Calculated properties

With GGA-PBEsol, we obtain for Ru5RhPt2 in P3m1 (+0.75% uniaxial strain along [11-20]) a density of states within about 0.2 eV of the Fermi level of 1.020 states/eV per atom, an energy relative to the unstrained cell of 0.952 meV/atom and a uniaxial stress, positive in tension of 3.124 GPa.
With TM, we obtain for Cu1 S2 Se1 Y4 in No. 10 a density of states within about 0.2 eV of the Fermi level of 0.573 states/eV per atom.
Calculations on As2 In1 Zn2 in No. 139 with r2SCAN-L yield a volume of 21.9 Å³ per atom.
Calculations on SrAl2O4 in P21 (-1.5% biaxial strain in the (010) plane) with HSE06 yield an onset of strong absorption (10 per μm) of 7.391 eV, a reflectance at 589 nm of 5.711 %, a refractive index at 589 nm of 1.628, an extinction coefficient at 589 nm of 0.000, a refractive index at 193 nm of 1.851 and an extinction coefficient at 193 nm of 0.011. When unstrained SrAl2O4 (P21) is measured, the refractive index is 1.663 (at 589 nm, greatest principal value).
With G0W0+BSE, we obtain for C1 O1 Se1 in No. 160 (lattice fixed to that of COS) a binding energy of the lowest direct exciton of 3.294 eV, an energy of the lowest bright exciton of 6.705 eV and a refractive index at 589 nm with excitons of 1.688.
With CHGNet 0.3.0+D3(BJ) (machine-learned potential), we obtain for C1 Se2 in No. 136 (2 GPa) (remark: doubtful: it relaxed to a cell whose proportions differ from the given one's by over 8%) a volume of 26.4 Å³ per atom.
With WC, we obtain for Mo1 Ta6 in No. 139 (3 GPa) a density of states within about 0.2 eV of the Fermi level of 1.141 states/eV per atom.
Calculations on O7 Sn2 Ta2 in No. 12 (under biaxial strain of +2% in the (001) plane) with r²SCAN yield a volume of 14.3 Å³ per atom. In experiments on unstrained O7 Sn2 Ta2 (Fd-3m), the volume is 13.04 Å³/atom (diffraction).